DFT results

Formula & Space group & Case & Method & Remark & Result & experimental value \\
\hline
NaCaLaI6 & No. 149 & - & HSE06@PBE & doubtful & computed smallest direct gap 6.082 eV & - \\
WCuAl4 & No. 67 & Fe on the Cu site, sublattice concentration 1/6 & GGA-PBEsol & - & density of states within about 0.4 eV of the Fermi level 0.406 states/eV per atom & - \\
ZrNbC2 & R-3m & (11-20) surface, 4.8 Å film & r²SCAN & - & density of states within about 0.2 eV of the Fermi level 0.482 states/eV per atom & - \\
W4Ge3Si5 & No. 6 & neutral W vacancy defect (site 4 of 4), supercell size: 24 atoms & GGA-PBEsol & - & mean outward shift of the defect site's first shell of neighbours -0.055 Å; largest shift of a host atom 0.157 Å & - \\
C54 TiSi2 & Fddd & (001) surface, 8.5 Å film & vdW-DF-cx & - & work function 3.85 eV & TiSi2 (Fddd): work function 4 eV (approximate mid-value of reported values) \\
TaNbB2 & No. 38 & - & DFT-LDA & doubtful: it includes the strain energy of another functional's geometry & formation energy -0.90 eV per atom & - \\
wurtzite ZnSe & P63mc & As substituting for Se, under +2% of biaxial strain in the (0001) plane, 1 in 18 & HSE & doubtful & net spin moment of the cell 1 μB & - \\
HfPtS4 & No. 10 & ultrathin sheet, layer count 1 & optB88-vdW & doubtful: the cell's symmetry or starting geometry may have kept it from a lower structure & ionization potential 6.30 eV & - \\
MnFe2 & No. 164 & - & PET-OMat-S (machine-learned potential) & - & bulk modulus 188 GPa & - \\
niobium mononitride & No. 38 & at a (11-20) biaxial strain of -0.75% & GGA-PBE & - & density of states within about 0.4 eV of the Fermi level 0.132 states/eV per atom & - \\
rhombohedral bismuth triselenide & - & ultrathin sheet, layer count 1 & DFT-LDA & - & ionization potential 5.94 eV & - \\
W3Ge2Si4 & No. 42 & neutral Ge vacancy defect, pure-element reservoirs, 27-atom supercell & GGA-PBEsol & doubtful: it includes the strain energy of another functional's geometry & formation energy 2.33 eV & - \\
Fe4Ni & No. 12 & (100)-oriented surface, thickness t = 17.2 Å & GGA-PBEsol & - & net magnetic moment 2.14 μB per atom & - \\
AgAlS2 & P3m1 & (11-20) surface, 8.7 Å film & GGA-PBE & - & computed band gap 1.46 eV & bulk AgAlS2 (I-42d): band gap 3.13 eV (single crystal, room-temperature gap) \\
BaTe2O6 & No. 11 & K on the Ba site, sublattice concentration 1/4 & r²SCAN & - & net spin moment of the cell 1 μB; largest spin moment on one atom 0.149 μB & - \\
PdNiSi2 & P21/m & (010) surface, 5.1 Å film & r²SCAN & - & work function 4.61 eV & - \\